Computed values

CsKAgInCl6 (I-4m2) / GGA-PBEsol / calculated band gap E_g: 0.77 eV
NaLaHf2O6 (Amm2) / PBE0@PBE / calculated band gap E_g: 6.38 eV
hexagonal GST-147, +1.2% biaxial strain in the (0001) plane / HSE03 / calculated band gap E_g: 0.35 eV; vs experiment: GeSb4Te7 (amorphous): optical gap 0.5 eV (film, optical transmission)
double perovskite Cs2NaBiF6 / HSE / calculated band gap E_g: 6.47 eV
Ga5As3Sb2 (No. 44) / GGA-PBE / calculated band gap E_g: 0.00 eV; vs experiment: GaAs0.6Sb0.4 (alloy, F-43m): band gap 0.95 eV (298 K, E0 transition; flash-evaporated films and bulk samples, optical measurement)
InAsO4 (indium(III) arsenate) (No. 152), on the lattice of InPO4 / r²SCAN / calculated band gap E_g: 2.93 eV
rock-salt ytterbium monoselenide (No. 225) / HSE (remark: 4f levels left out) / calculated band gap E_g: 2.62 eV; vs experiment: band gap 1.45 eV (upper end of a quoted experimental range)
hcp Li (P63/mmc), +2% uniaxial strain along [11-20], other dimensions held / GGA-PBE / calculated band gap E_g: 0.00 eV; vs experiment: unstrained Li (phase not stated): band gap 0 eV (a metal, no gap)
ZrLi (No. 221), on the lattice of ZrRu / SCAN / calculated band gap E_g: 0.00 eV
SnWO5 (No. 6), at 16 GPa / GW (G0W0@PBE) / calculated band gap E_g: 1.55 eV
Cd4HfSnO8 (No. 10), -1% biaxial strain in the (010) plane / GGA-PBEsol / calculated band gap E_g: 0.78 eV
full-Heusler MnNi2Ge, +1.5% uniaxial strain along [001] / optB88-vdW / calculated band gap E_g: 0.00 eV
In3Al5N8 (No. 156) / PBE0@PBE / calculated band gap E_g: 2.12 eV
Sn2S3Se, isolated sheet, +6% uniaxial strain along a shortest lattice vector, other dimensions held / HSE / calculated band gap E_g: 1.85 eV
WZ indium(III) phosphide, at 1.5 GPa / HSE06@PBE / calculated band gap E_g: 1.29 eV; vs experiment: InP (P63mc): band gap 1.42 eV (nanostructure, 300 K, photoluminescence)
Mg3Zn5Te8 (No. 6) / r²SCAN / calculated band gap E_g: 2.07 eV
InGaTe2 (No. 23), +2% biaxial strain in the (010) plane, other dimensions held / GGA-PBE (remark: doubtful: so small a gap may close between the k-points) / calculated band gap E_g: 0.09 eV
alpha-cesium lead triiodide, at 3 GPa / DFT-LDA / calculated band gap E_g: 0.49 eV
GeTi2O6 (No. 21) / HSE / calculated band gap E_g: 5.36 eV
Fe2PtPdNi2 (No. 10) / LAK / calculated band gap E_g: 0.00 eV
CoGe (F-43m) / r²SCAN+rVV10 / calculated band gap E_g: 0.00 eV; vs experiment: CoGe (P213): band gap 0 eV (metallic, no gap)
willemite-II silicon nitride, +1.12% shear strain between [001] and [110] / GFN1-xTB (tight binding) / calculated band gap E_g: 4.57 eV; vs experiment: unstrained Si3N4 (amorphous): band gap 5.0 eV (stoichiometric)
B1 aluminum nitride / HSE / calculated band gap E_g: 5.73 eV; vs experiment: AlN (phase not stated): band gap 6.28 eV (5 K, direct, optical absorption)
PtNi3Ge2Si2 (No. 6), +1.2% biaxial strain in the (100) plane / DFT-LDA / calculated band gap E_g: 0.00 eV
orthorhombic magnesium germanium nitride (No. 33), +1.5% biaxial strain in the (001) plane / GGA-PBEsol / calculated band gap E_g: 2.51 eV; vs experiment: MgGeN2 (Pna21): band gap 4.28 eV (film, optical transmittance)
Ge5Si11 (No. 6), +1% biaxial strain in the (010) plane / GGA-PBEsol (remark: doubtful: the gap is so narrow that the bands may be crossed or inverted) / calculated band gap E_g: 0.07 eV
RuAsS (No. 14), on the lattice of FeAsS / PW91 / calculated band gap E_g: 1.14 eV; vs experiment: unstrained RuAsS (arsenopyrite type, P21/c): optical gap 1.2 eV (298 K, approximate, diffuse reflectance)
Mg2TiGeO6 (R3), +1% biaxial strain in the (0001) plane / HSE / calculated band gap E_g: 4.80 eV
Zr2VRu3Si3 (Amm2), -3% uniaxial strain along [100] / GGA-PBEsol / calculated band gap E_g: 0.00 eV
Si3Ge2Sn (No. 156), +2% uniaxial strain along [1-100] / GGA-PBE / calculated band gap E_g: 0.00 eV
SnGe3Si2N8 (Pm), +1.5% biaxial strain in the (001) plane, other dimensions held / PBE+D3(BJ) / calculated band gap E_g: 2.04 eV
WSeTe (No. 160) / PBE0@PBE / calculated band gap E_g: 1.76 eV